Computed values

| Crystal | Symmetry | Case | Theory | Remark | Result | lab value |
|---|---|---|---|---|---|---|
| Hf3NbN4 | No. 12 | biaxially strained by -1.2% in the (010) plane | PET-OMat-S (machine-learned potential) | - | strain-induced change in total energy 4.973 meV atom⁻¹; half-trace of the in-plane stress tensor (compression negative) -5.870 GPa | - |
| FeB2 | No. 62 | biaxially strained by -1% in the (010) plane | GW (G0W0@PBE) | - | calculated bandgap energy 0.49 eV | - |
| ZrMoCN | No. 160 | - | PET-OMAD-S (machine-learned potential) | - | bulk modulus K 259 GPa | - |
| H2TeO4 | P212121 | -0.75% biaxial strain in the (001) plane | rev-vdW-DF2 | - | strain-induced change in total energy 0.332 meV atom⁻¹; half-trace of the in-plane stress tensor (compression negative) -0.367 GPa | - |
| LiAgMgTe2 | No. 12 | - | PET-OMat-S (machine-learned potential) | - | bulk modulus K 29 GPa | - |
| YScNi2Ga10 | Pmmm | - | MACE-MPA-0 (machine-learned potential) | without LO-TO splitting | top zone-centre optical mode 251 cm-1 | - |
| Hf3N4 | No. 227 | - | LDA | doubtful | directionally averaged hole effective mass (harmonic mean) 0.633 m₀ | - |
| SnCSi6 | No. 111 | +2.25% uniaxial deformation along [001], cell otherwise fixed | GFN1-xTB (tight binding) | - | strain-induced change in total energy 4.213 meV atom⁻¹; σ (uniaxial, tension positive) 2.947 GPa | - |
| KMgF3 fluoroperovskite | - | - | PBE | without LO-TO splitting | top zone-centre optical mode 429 cm-1 | highest zone-centre phonon = 456.7 cm⁻¹ (single crystal, infrared reflectivity at room temperature) |
| Ta3Si5 | No. 47 | - | PBEsol | - | mean atomic volume 15.2 Å^3/atom | - |
| Y2ZrO5 | No. 62 | +3% uniaxial deformation along [001], cell otherwise fixed | MACE-MPA-0 (machine-learned potential) | - | strain-induced change in total energy 6.747 meV atom⁻¹; σ (uniaxial, tension positive) 4.628 GPa | - |
| Mg3Hf2O7 | No. 36 | - | PBEsol | - | me* 0.41 m₀ | - |
| BaZrO3 | No. 221 | at the lattice parameters of BaMoO3 | CHGNet 0.3.0 (machine-learned potential) | - | bulk modulus K 223 GPa | - |
| GaBS2 | No. 187 | biaxially strained by +2.4% in the (0001) plane | LDA | - | calculated bandgap energy 1.04 eV | - |
| HfTaC2 | No. 123 | - | MACE-MPA-0 (machine-learned potential) | without LO-TO splitting | top zone-centre optical mode 638 cm-1 | - |
| BaPbZrSnO6 | No. 25 | - | SevenNet-l3i5 (machine-learned potential) | - | heat of formation -2.31 eV atom⁻¹ | - |
| Pb2MgSn2Te5 | No. 99 | at the lattice parameters of Pb2CdSn2Te5 | PBEsol | doubtful | density of states within about 0.2 eV of the Fermi energy 0.289 states/eV per atom | - |
| LuIn3 | No. 221 | - | SCAN | - | density of states within about 0.2 eV of the Fermi energy 0.405 states/eV per atom | - |
| 2H-AgCoO2 | P63/mmc | - | r²SCAN | - | calculated bandgap energy 1.11 eV | - |
| FeCo2Cu | No. 123 | - | PBEsol | - | net magnetization 1.48 μB per atom | - |
| Na2CoSnO4 | No. 12 | biaxially strained by +2% in the (001) plane | r²SCAN | - | net magnetization 0.38 μB per atom | - |
| CoNiAl2 | No. 123 | - | MS2 | - | density of states within about 0.2 eV of the Fermi energy 0.274 states/eV per atom; average vF 7.182 10⁵ m/s; spin polarization ratio near the Fermi energy 25.63 %; max. atomic spin moment ms 1.024 μB | - |
| CuAl2O4 spinel | - | - | PBEsol+D3(BJ) | - | density of states within about 0.4 eV of the Fermi energy 0.489 states/eV per atom; spin polarization ratio near the Fermi energy -67.90 %; max. atomic spin moment ms 0.627 μB | - |
| HfTi3Si8 | C222 | -2.4% biaxial strain in the (001) plane | PBE | - | lattice parameter along the a axis 4.755 Å; b-axis lattice constant 8.456 Å; cell parameter along the c axis 8.422 Å; density 5.363 g/cm³; average nearest-neighbor distance 2.513 Å; shortest Si–neighbor distance in the first coordination shell 2.502 Å | - |